formula & symmetry & system & experiment & theory & result \\
\hline
Rb3Ag2SnCl9 & P-3m1 & - & - & r2SCAN+rVV10 & mean Bader basin volume (Rb) 29.7 Å³; mean Bader basin volume (Ag) 17.7 Å³; mean Bader basin volume (Sn) 13.1 Å³; mean Bader basin volume (Cl) 31.0 Å³ \\
BaSn2Bi3 & Pmmn & Sn-119 Mossbauer data & - & r2SCAN+rVV10 & isomer shift against CaSnO3 or SnO2 (Sn) 2.70 mm/s; quadrupole splitting (Sn) 0.73 mm/s; field gradient Vzz (Sn) -8.29 ×10²¹ V/m²; field gradient's asymmetry (Sn) 0.65 \\
Tl2Ta2(HP5O16)(PO4)2 & P21/m & - & - & DFT-r2SCAN & shear modulus 19.8 GPa; Young's modulus 49.5 GPa; Poisson ratio 0.25; density 4.42 g/cm³; hydrostatic bulk modulus 32.3 GPa; universal anisotropy index 1.1 \\
SrIrZn3 & C2/m & - & - & DFT-r2SCAN & electrons per atom (filled shells, Ir 5d) 8.7; band centre from the Fermi level (filled shells, Ir 5d) -2.41 eV; electrons per atom (filled shells, Zn 3d) 10; band centre from the Fermi level (filled shells, Zn 3d) -7.47 eV \\
Sr3Sc2O5Se & P4/mmm & - & - & DFT-r2SCAN & bulk modulus 91 GPa \\
magnesium antimonide & Fdd2 & - & Mg3Sb2 (P-3m1): volume = 26.18 Å³/atom (diffraction) & r2SCAN+rVV10 & volume 29 Å³/atom \\
KNa2Zn2F7 & I4/mmm & - & - & DFT-r2SCAN & quadrupole coupling size (Na) 3.22 MHz; highest NQR line (Na) 1.61 MHz; field gradient Vzz (Zn) -1.59 ×10²¹ V/m²; field gradient's asymmetry (Zn) 0.00; quadrupole coupling size (Zn) 4.68 MHz; highest NQR line (Zn) 1.40 MHz \\
CuSn4S8 & F-43m & - & - & DFT-r2SCAN & formation energy -0.5 eV/atom \\
C12H28O4P2S4 & P-1 & - & - & r2SCAN+rVV10 & electrons per atom (filled shells, C 2p) 3.0; band centre from the valence band top (filled shells, C 2p) -4.50 eV; electrons per atom (filled shells, H 1s) 0.7; band centre from the valence band top (filled shells, H 1s) -4.49 eV; electrons per atom (filled shells, P 3p) 1.6; band centre from the valence band top (filled shells, P 3p) -6.25 eV \\
Co2Ta9Se6 & P-62m & - & - & DFT-r2SCAN & sizes of spin moments (with spin-orbit coupling, Co) 0.85 μB \\
La2CdPtO6 & P21/c & - & - & r2SCAN shifted to the HSE06 gap & onset of direct absorption at 1 per μm 3.72 eV; computed onset above band gap 0.45 eV; onset of direct absorption at 10 per μm 4.07 eV; direct absorption at 589 nm 0.00 per μm; efficiency of an ideal solar cell 0.5 μm thick by direct absorption 0.8 % \\
Y2BiF11 & Ibam & - & - & DFT-r2SCAN & electrons per atom (filled shells, F 2p) 5.6; band centre from the valence band top (filled shells, F 2p) -1.83 eV \\